Simulation summary

CaZn₂P₂ (space group P3̄m1, No. 164), [112̄0] axis strained uniaxially by +4.5%; DFT (PBEsol); V/N 19.0 Å³/atom [measured: unstrained CaZn2P2 (P-3m1): volume = 19.31 Å³/atom (diffraction)]